First-principles data

[PET-MAD-S 1.6 (machine-learned potential)] ordered CdSnSe0.5S1.5 [I4/mmm, #139]: Voigt–Reuss–Hill shear modulus = 27.52 GPa, Young's modulus (Voigt–Reuss–Hill average) = 71.57 GPa, elastic constant C11 = 116.2 GPa, elastic constant C12 = 30.01 GPa, elastic constant C13 = 31.56 GPa, elastic constant C33 = 119.0 GPa
[PET-OMat-S (machine-learned potential)] W2Mo5Co [Pmmm]: wavenumber of the lowest-lying optical phonon at the Brillouin zone centre (negative if imaginary) = 83.04 1/cm
[DFT (LDA)] NbCu3 [Fm-3m]: density of states within about 0.2 eV of the Fermi energy = 0.374 states/eV per atom, mean carrier speed at the Fermi energy = 4.073 10⁵ m/s
[SevenNet-l3i5+D3(BJ) (machine-learned potential)] C4Cl4S3 [P-1, #2], 4.5 GPa: mean atomic volume = 15.9 Å^3/atom; vs experiment: C4Cl4S3 (P-1) at ambient pressure: volume 21.18 Å³/atom (180 K, diffraction)
[WC] cobalt phosphosulphide [Pca2_1, #29]: CBM effective mass = 2.46 m_0
[AK13] BaMg2Si2O7 [C2/c]: CBM effective mass = 0.55 m_0
[DFT-PBEsol] Fe2S3 [P21/m]: mean atomic volume = 13.4 Å^3/atom
[DFT-PBEsol] Be3HgS4 [P-43m], on the lattice of Be3HgSe4: directionally averaged hole effective mass (harmonic mean) = 0.467 m_0, Voigt–Reuss–Hill shear modulus = 33.85 GPa, Young's modulus (Voigt–Reuss–Hill average) = 79.83 GPa, elastic constant C11 = 80.47 GPa, elastic constant C12 = 21.98 GPa
[DFT (LDA)] C6H11F6N2P [P2_1/c, #14], 2 GPa: computed direct gap Eg,dir = 4.751 eV
[DFT (LDA)] RuAgPtNiAl4 [Pmmm, #47]: density of states within about 0.2 eV of the Fermi energy = 0.288 states/eV per atom
[PET-OMAD-S (machine-learned potential)] V7Rh [Im-3m, #229] (remark: without LO-TO splitting): top zone-centre optical mode = 294 1/cm
[PBEsol+SOC] Nb3TiC2Sn2 [P3m1, #156]: density of states within about 0.2 eV of the Fermi energy = 0.497 states/eV per atom